First-principles data

At the r2SCAN level, BeH2 (P3121) shows a computed band gap of 5.75 eV.

At the WC level, CaGe$_2$ (I4/mmm, No. 139) shows a computed band gap of 0.00 eV.

According to PBE, L12 Ga$_3$Sc (Pm$\bar{3}$m, No. 221) (under biaxial strain of -2.25% in the (111) plane) has a computed band gap of 0.00 eV. In the lab, unstrained Ga3Sc (Pm-3m) shows a band gap of 0 eV (a metal, no gap).

According to GW (G0W0 from PBE), cubic AsB (F$\bar{4}$3m, No. 216) (pressure: 5 GPa) has a computed band gap of 1.75 eV. Experimentally, AsB (zincblende, F-43m) at ambient pressure has a band gap of 1.82 eV.

At the PBE level, HfPdRuSi$_2$ (I$\bar{4}$m2, No. 119) shows a computed band gap of 0.00 eV.

According to r²SCAN+D3(BJ), NaHgF2 (R-3m) has a computed band gap of 0.00 eV.

At the HSE06 level, rock-salt BaS shows a computed band gap of 3.12 eV. As measured, it has a band gap of 3.8 eV (rock salt, indirect).

According to HSE06, InGa3P4 (P-4m2) has a computed band gap of 2.23 eV.

At the PBEsol level, CaSn (Cmcm) (on the lattice of BaSn) shows a computed band gap of 0.00 eV.

At the r2SCAN level, LaZn (Pm-3m) shows a computed band gap of 0.00 eV. Experiment gives it a band gap of 0 eV (B2, a metal, no gap).

According to GW (G0W0 from PBE), c-BP has a computed band gap of 1.92 eV. Experiment gives BP (F-43m) a band gap of 2.1 eV (indirect).

At the r2SCAN level, Ta2CSi (Pmm2) shows a computed band gap of 0.00 eV.

According to WC, Cu$_3$Pt$_2$ (P$\bar{3}$m1, No. 164) has a computed band gap of 0.00 eV.

According to r2SCAN, LaPS$_4$ (I$\bar{4}$, No. 82) has a computed band gap of 1.82 eV.

At the PBE level, Al$_2$GaN$_3$ (I4/mmm, No. 139) (under biaxial strain of -2.25% in the (100) plane) shows a computed band gap of 2.55 eV. As measured, Al2GaN3 (alloy, P63mc) has a band gap of 4.87 eV (film, optical transmittance and reflectance).

According to rev-vdW-DF2, BN (P63/mmc) has a computed band gap of 1.51 eV. When BN (phase not stated) is measured, the band gap is 6.0 eV.

At the MS2 level, AlBeNi$_2$ (Fm$\bar{3}$m, No. 225) shows a computed band gap of 0.00 eV.

According to PBEsol, B1 HfN (under biaxial strain of +1% in the (001) plane) has a computed band gap of 0.00 eV. In experiments on unstrained HfN (Fm-3m), the band gap is 0 eV (a metal, no gap).

At the PBE level, B2 AlCo (uniaxially strained by +1.5% along [110]) shows a computed band gap of 0.00 eV. Measurements on unstrained AlCo (Pm-3m) find a band gap of 0 eV (metallic, no gap).

At the HSE06 level, half-Heusler YNiBi (F-43m) shows a computed band gap of 0.34 eV.

At the PBE+D3(BJ) level, antifluorite Rb2S (Fm-3m) (+1.6% biaxial strain in the (001) plane) shows a computed band gap of 2.00 eV.

At the PBE level, CuZr (P4/nmm, No. 129) shows a computed band gap of 0.00 eV.

At the r2SCAN level, B1 MgSe (pressure: 3 GPa) shows a computed band gap of 2.52 eV. Experimentally, MgSe (zinc blende, F-43m) at ambient pressure has a band gap of 4.05 eV (300 K).

At the vdW-DF2 level, Se$_2$TlY (I4/mcm, No. 140) shows a computed band gap of 1.66 eV.